Computed values

ordered Mg<sub>0.8</sub>Zn<sub>0.2</sub>S in R3m, rhombohedral was studied in LDA, where its volume per atom equals 21.6 Å³/atom.
PtAu2 in C2/m (-1.2% uniaxial strain along [100]) was studied in EAM (force field), where its volume per atom equals 17.2 Å³/atom.
Within r2SCAN, NbCuF<sub>6</sub> in Fm-3m, cubic is found to have a volume per atom of 16.7 Å³/atom.
Al<sub>4</sub>GaInP<sub>6</sub> in P3m1, trigonal (-3% (0001) biaxial strain) was studied in r2SCAN, where its volume per atom equals 20.4 Å³/atom.
Ga<sub>2</sub>Pt<sub>2</sub>ScCa in P-3m1, trigonal was studied in r2SCAN, where its volume per atom equals 19.3 Å³/atom.
W<sub>3</sub>V<sub>2</sub>CN<sub>4</sub> in P3m1, trigonal was studied in r2SCAN, where its volume per atom equals 9.6 Å³/atom.
Within r2SCAN, NiCuIn4 in P4/mmm is found to have a volume per atom of 20.1 Å³/atom.
Within r2SCAN+D3(BJ), AgMgCsSe<sub>2</sub> in Cmme, orthorhombic is found to have a volume per atom of 29.5 Å³/atom.
Y2LuAlO in P4/mmm (at 15 GPa) was studied in optB86b-vdW, where its volume per atom equals 17.8 Å³/atom.
Within r2SCAN, InAuNi<sub>2</sub> in P4/mmm, tetragonal is found to have a volume per atom of 14.4 Å³/atom.
La<sub>2</sub>CCl in R-3m, rhombohedral was studied in HSE03+SOC, where its volume per atom equals 23.6 Å³/atom. Experiment gives it a volume of 23.54 Å³/atom (diffraction).
Within AM05, NiTaSi in F-43m, cubic (at 15 GPa) is found to have a volume per atom of 13.8 Å³/atom.
Within LDA, HfZr2MoN4 in P-6m2 is found to have a volume per atom of 11.0 Å³/atom.
In in I4/mmm was studied in PBEsol+D3(BJ), where its volume per atom equals 24.3 Å³/atom. Measurements on it find a volume of 25.49 Å³/atom (diffraction).
Sn<sub>2</sub>AuIn<sub>2</sub> in P3m1, trigonal was studied in r2SCAN+SOC, where its volume per atom equals 26.1 Å³/atom.
Within MACE-MPA-0 (machine-learned potential), ZnGeAs2 in Pna21 is found to have a volume per atom of 23.5 Å³/atom. Measurements on ZnGeAs2 (I-42d) find a volume of 22.40 Å³/atom (diffraction).